First-principles data

CsCl-type YMg | HSE06 hybrid DFT | calculated bandgap energy 0.0 eV
Zr5TiC6 (space group C2/m, no. 12) | HSE06 hybrid DFT | calculated bandgap energy 0.0 eV
W2SeTe3 (space group Pm, no. 6), +1.5% biaxial strain in the (001) plane | revTPSS | calculated bandgap energy 0.0 eV
Al4Ni2MoTi (space group Pmm2, no. 25) | GGA-PBEsol | calculated bandgap energy 0.0 eV
rhombohedral BiBaO3, +3.6% shear strain between [0001] and [11-20] | BLYP (remark: doubtful: the cells may differ in a second way, such as a distortion that only some of them made, so their differences needn't come from the stated change) | calculated bandgap energy 0.3 eV
SnSrCs2GeTe4 (space group Cm, no. 8), on the lattice of Cs2SrSnGeSe4 | evGW0@r2SCAN | calculated bandgap energy 1.6 eV
MoRh8 (space group I4/mmm) | SCAN | calculated bandgap energy 0.0 eV
CuSc3O (space group Cmcm, no. 63), at 4.5 GPa | r2SCAN meta-GGA | calculated bandgap energy 0.0 eV
AlInO3 (space group R3c, no. 161), on the lattice of BiAlO3 | r2SCAN meta-GGA | calculated bandgap energy 2.5 eV
C4H20Cl6Ir2O6 (space group P-1), +1.6% biaxial strain in the (001) plane | r2SCANh | calculated bandgap energy 3.4 eV
CdMgCa2Sr2P4 (space group Cm, no. 8), -1% uniaxial strain along [100] | LMBJ | calculated bandgap energy 1.7 eV
HfNbO4 (space group P-421m) | HSE06 hybrid DFT | calculated bandgap energy 0.0 eV
TiZr2S5Se (space group Cm) | PBE0 | calculated bandgap energy 1.8 eV
MnB4 (space group Immm, no. 71), -1.2% biaxial strain in the (100) plane | v2-sregTM | calculated bandgap energy 0.0 eV
Ni2Pd4Ge3 (space group Amm2), -2% biaxial strain in the (001) plane | r2SCAN meta-GGA | calculated bandgap energy 0.0 eV
Ta2HfBaO8 (space group P-3m1, no. 164) | r2SCAN meta-GGA | calculated bandgap energy 5.1 eV
HgCaBaP2 (space group Cmc2_1, no. 36) | GGA-PBEsol | calculated bandgap energy 0.5 eV
VHf2Si2Ge (space group Cmmm, no. 65) | GGA-PBEsol | calculated bandgap energy 0.0 eV
NiCaO2 (space group P4/mmm, no. 123), at 4 GPa | HSE06 hybrid DFT (remark: doubtful) | calculated bandgap energy 1.6 eV
W7Ti2 (space group P-3m1, no. 164), +3.6% uniaxial strain along [1-100] | r2SCAN meta-GGA | calculated bandgap energy 0.0 eV
GaB3N2As2 (space group Pmm2, no. 25) | HSEsol | calculated bandgap energy 0.3 eV
Mn2Au4Ni3 (space group C2/m) | HISS | calculated bandgap energy 0.0 eV
alpha-N (space group Pa-3), started as Pa-3 | DSH | calculated bandgap energy 15.0 eV; vs measured: N2 (Pa-3): optical gap 8.5 eV (film, 6 K, VUV absorption)
Ni2NpSi2 (space group I4/mmm, no. 139), +1.5% biaxial strain in the (110) plane | GGA-PBEsol | calculated bandgap energy 0.0 eV
C4H6As10 (space group P2_1/c, no. 14), at 2 GPa | r2SCAN meta-GGA (remark: doubtful: the gap is so narrow that the bands may be crossed or inverted) | calculated bandgap energy 0.1 eV
TaLiO2 (space group P6_3/mmc, no. 194) | HSE12 | calculated bandgap energy 3.0 eV
CdPbSe2 (space group Amm2, no. 38) | rev-vdW-DF2 | calculated bandgap energy 0.0 eV
CdSnPbSe3 (space group P2_1/m, no. 11) | HSE06 hybrid DFT | calculated bandgap energy 1.3 eV
Hf3TiFe2 (space group Amm2) | BLYP | calculated bandgap energy 0.0 eV
C13H12Cl2N2OZn (space group P-1) | HSE06+D3 | calculated bandgap energy 3.1 eV
BiInAu2 (space group P4/mmm, no. 123) | HSE06 hybrid DFT | calculated bandgap energy 0.0 eV
Ni14MoV (space group Imm2, no. 44) | HSE06 hybrid DFT | calculated bandgap energy 0.0 eV